delta-tungsten mononitride (-1% equibiaxial strain in (10-10)) was studied in LDA, where its volume per atom equals 9.7 Å³ per atom. As measured, unstrained WN (P-6m2) has a volume of 10.23 Å³/atom (diffraction).
Within PBEsol, NbRuGe [P-6m2] is found to have a volume per atom of 15.1 Å³ per atom.
Hf2ZrGa3 [Cmmm, no. 65] (+0.75% equibiaxial strain in (001)) was studied in rMS-RPBEl, where its volume per atom equals 18.4 Å³ per atom.
Within HISS+SOC, CdSn2Se2Te [P3m1, no. 156] (-1.5% equibiaxial strain in (0001)) is found to have a volume per atom of 28.1 Å³ per atom.
Within optB88-vdW, LaIrPoO6 [P312, no. 149] is found to have a volume per atom of 15.0 Å³ per atom.
Within PBEsol, ordered Sn0.25Si0.75 [R-3m, no. 166] (+3% equibiaxial strain in (0001)) is found to have a volume per atom of 24.4 Å³ per atom.
Within PBEsol, VAu [P4/nmm] (at 16 GPa) is found to have a volume per atom of 14.0 Å³ per atom.
Within HSE06, LaInSe2 [R3m, no. 160] is found to have a volume per atom of 32.4 Å³ per atom.
Within HSE06, Sr2AgAuAsPO8 [Amm2, no. 38] is found to have a volume per atom of 14.8 Å³ per atom.
Within PBEsol, CuZnHgBTe4 [I-4, no. 82] is found to have a volume per atom of 25.5 Å³ per atom.
C15 TaV2 [Fd-3m, no. 227] was studied in PET-OMat-S (machine-learned potential), where its volume per atom equals 15.1 Å³ per atom. Experimentally, TaV2 (Fd-3m) has a volume of 15.29 Å³/atom (diffraction).
CaZrBi2 [R-3m, no. 166] (-2.4% uniaxial deformation along [1-100]) was studied in HSE06, where its volume per atom equals 29.5 Å³ per atom.
CaPd2Ga3 [P6/mmm, no. 191] was studied in r2SCAN, where its volume per atom equals 17.7 Å³ per atom.
Au2InBS4 [I-4] was studied in GAM, where its volume per atom equals 21.1 Å³ per atom.
Si3C [P3m1, no. 156] (under 5 GPa) was studied in r2SCAN, where its volume per atom equals 14.1 Å³ per atom.
BaAsF [Cmcm, no. 63] (-1% equibiaxial strain in (001)) was studied in SG4, where its volume per atom equals 22.8 Å³ per atom.
silicon(IV) selenide [I4/mcm, no. 140] was studied in rev-vdW-DF2, where its volume per atom equals 29.8 Å³ per atom. In the lab, SiSe2 (Ibam) shows a volume of 28.28 Å³/atom (diffraction).
Within r2SCAN+rVV10, Ti4MoS5Se5 [P3m1, no. 156] is found to have a volume per atom of 20.3 Å³ per atom.
Hf2CN [Pnnm, no. 58] was studied in LDA, where its volume per atom equals 11.6 Å³ per atom.
Within PET-OMat-S (machine-learned potential), CsKLiBi [R3m] is found to have a volume per atom of 45.7 Å³ per atom.
Ge5C [P3m1] was studied in PBEsol, where its volume per atom equals 19.1 Å³ per atom.
WZr2TiN4 [Pmm2, no. 25] was studied in HSE06, where its volume per atom equals 10.6 Å³ per atom.
Al5As4Sb [I-4] (-1.6% uniaxial strain along [001]) was studied in PBEsol, where its volume per atom equals 24.0 Å³ per atom.
Within SevenNet-l3i5 (machine-learned potential), Sr2AgO2Br [R-3m] is found to have a volume per atom of 23.8 Å³ per atom.
sodium hexachlorotitanate(IV) [P-3m1, no. 164] was studied in r2SCAN+SOC, where its volume per atom equals 26.5 Å³ per atom.
Within MEAM (force field), B19 VPt (-0.8% uniaxial deformation along [010]) is found to have a volume per atom of 14.0 Å³ per atom. In experiments on unstrained VPt (P4/mmm), the volume is 14.08 Å³/atom (diffraction).
dipotassium disulfide [P63/mmc, no. 194] was studied in r2SCAN, where its volume per atom equals 30.1 Å³ per atom.
MgZr3P [Pm-3m] was studied in WC, where its volume per atom equals 23.2 Å³ per atom.
Within LDA, Se3S [P1, no. 1] (remark: doubtful: it relaxed to a cell whose proportions differ from the given one's by over 8%) is found to have a volume per atom of 24.8 Å³ per atom.
AlGa3N3P [Cm, no. 8] was studied in PET-MAD-S 1.6 (machine-learned potential), where its volume per atom equals 13.1 Å³ per atom.
Within PBEsol, cerium dicarbide [I4/mmm, no. 139] is found to have a volume per atom of 14.3 Å³ per atom. In the lab, it shows a volume of 16.21 Å³/atom (diffraction).
Within HSE06, β1-Cu3Al (-1.5% uniaxial deformation along [111]) is found to have a volume per atom of 12.4 Å³ per atom.